NaNbS2 (P63/mmc); PET-OMat-S+D3(BJ) (machine-learned potential); atomic volume: 17 Å³ per atom [expt.: volume 17.81 Å³/atom (diffraction)]
half-Heusler MgPtSb (F-43m); DFT-LDA; atomic volume: 20 Å³ per atom